Simulation summary

LiTaIrIn in F-43m
functional: LDA
computed band gap: 0.87 eV

NbMoN in P4/nmm, +2% (001) biaxial strain
functional: HSE06
computed band gap: 0.00 eV

zircon-type lutetium orthovanadate in I4_1/amd, -1.2% [001] uniaxial strain
functional: HSE06
computed band gap: 4.52 eV
observed: unstrained LuVO4 (I41/amd): band gap = 3.76 eV (optical absorption)

BaScSiF in P4/nmm, -0.75% (100) biaxial strain
functional: HISS
remark: doubtful: the k-points may have missed a band edge, or a crossing of bands
computed band gap: 1.56 eV

ordered In0.8Ga0.2P0.2As0.8 in R3m, +4.5% (0001) biaxial strain
functional: r2SCAN
computed band gap: 0.16 eV

KTlS in P3m1
functional: HSE06
computed band gap: 2.24 eV

CaTi2Pt2 in I4/mmm
functional: PBEsol+DMFT
computed band gap: 0.00 eV

KCuH2 in C2/m, +3% [001] uniaxial strain
functional: HSE06
computed band gap: 2.25 eV

ordered Rb2S0.5Se0.5 in R-3m, at the lattice parameters of K4SSe
functional: ωB97X
computed band gap: 7.11 eV

KTaAs2 in I-42d
functional: r²SCAN+SOC
computed band gap: 0.80 eV

MgZn2Al3 in P2/m
functional: HSE06
computed band gap: 0.00 eV

ordered HgS0.5Se0.25Te0.25 in C2/m, at the lattice parameters of Pb4S2SeTe
functional: HSE06
remark: doubtful: a control may not isolate what it is meant to, or may not be quite as described
computed band gap: 0.00 eV